WC run on hcp cobalt (P63/mmc), (0001)-oriented surface, 18.1 Å thick finished: calculated band gap = 0.00 eV; vs expt.: bulk Co (P63/mmc): band gap = 0 eV (a metal, no gap)
r2SCAN run on BaTeS2 (P-421m), (100)-oriented surface, 3.6 Å thick finished: calculated band gap = 1.28 eV
HSE06@PBE run on MgZnO2 (Pmc21), (010)-oriented surface, 22.4 Å thick finished: calculated band gap = 3.45 eV; vs expt.: Mg0.5Zn0.5O (alloy): band gap = 4.5 eV (film)
PBEsol run on InGaAlAs3 (P63mc), (10-10)-oriented surface, 7.1 Å thick finished: calculated band gap = 0.89 eV
PBE+D3(BJ) run on Ta2SSe3 (Pm), sheet, 2 layers finished: calculated band gap = 0.00 eV
PBEsol run on Hf3Sb2S3 (P-62m), (10-11) surface, 10.0 Å film finished: calculated band gap = 0.00 eV
LDA run on ZrTi4N5 (I4/mmm) finished: calculated band gap = 0.00 eV
PBEsol0 run on Sc2Cd2InGaC4 (I-42m) finished: calculated band gap = 1.71 eV
LDA run on indium antimonide, (110)-oriented slab, approximately 9 Å thick finished: calculated band gap = 0.67 eV
PBEsol run on rutile-type ZrO2 (P42/mnm), (100) surface, 9.7 Å film finished: calculated band gap = 3.97 eV; vs expt.: bulk ZrO2 (P21/c): band gap = 5.5 eV
PBE+D3(BJ) run on Li8In4AlGaAs2 (C2/m) finished: calculated band gap = 0.00 eV
HSE06@PBE run on Pb2SSe (R3m), (11-20) surface, 8.4 Å film finished: calculated band gap = 1.66 eV; vs expt.: bulk PbS0.5Se0.5 (alloy, Fm-3m): band gap = 0.33 eV (300 K)
LAK run on Sb3As5 (R3m) finished: calculated band gap = 0.00 eV
PBE0@PBE run on MgZn4S5 (I-4), (100)-oriented surface, 4.3 Å thick finished: calculated band gap = 3.99 eV
HSE06 run on NaLi3V4O12 (C2) finished: calculated band gap = 4.60 eV
PBEsol run on Ca2PbTiO6 (I4/m) finished: calculated band gap = 1.66 eV